Nb2MoZn (P4/mmm), uniaxial [110] strain of -0.75% / BEEF-vdW (remark: without LO-TO splitting) / highest zone-center phonon 246 cm⁻¹
MoPAs (Cmc2_1) / MACE-MPA-0 (machine-learned potential) (remark: without LO-TO splitting) / highest zone-center phonon 370 cm⁻¹
CsHO (Cmc2_1) / DFT (r2SCAN) (remark: without LO-TO splitting) / highest zone-center phonon 3626 cm⁻¹
ilmenite-type lithium metaniobate, +0.5% biaxial strain parallel to (0001) / DFT-PBEsol (remark: without LO-TO splitting) / highest zone-center phonon 769 cm⁻¹; vs lab value: unstrained LiNbO3 (R-3): highest zone-centre phonon = 738 cm⁻¹ (powder, Raman scattering)
WMoSiGe3 (Cm), uniaxial [100] strain of +1% / DFT (r2SCAN) (remark: without LO-TO splitting) / highest zone-center phonon 346 cm⁻¹
Pb2Sb2O4BrCl (Amm2) / DFT (r2SCAN) (remark: without LO-TO splitting) / highest zone-center phonon 570 cm⁻¹
CsKAg2Te2 (P-3m1) / DFT (r2SCAN) (remark: without LO-TO splitting) / highest zone-center phonon 130 cm⁻¹
zinc orthosilicate phase III, [001]–[010] shear strain: +3% / PET-OMat-S+D3(BJ) (machine-learned potential) (remark: without LO-TO splitting) / highest zone-center phonon 992 cm⁻¹
WRu2Ni (I4/mmm) / PET-OMat-S (machine-learned potential) (remark: without LO-TO splitting) / highest zone-center phonon 217 cm⁻¹
CuAl3Sb2Te2 (P-4m2) / PET-OMAD-S (machine-learned potential) (remark: without LO-TO splitting) / highest zone-center phonon 343 cm⁻¹
MoCo2 (Cmcm), pressure: 15 GPa / DFT (r2SCAN) (remark: without LO-TO splitting) / highest zone-center phonon 323 cm⁻¹
Al5N2As3 (R3m), lattice fixed to that of Al5N2P3 / DFT-PBEsol (remark: without LO-TO splitting) / highest zone-center phonon 716 cm⁻¹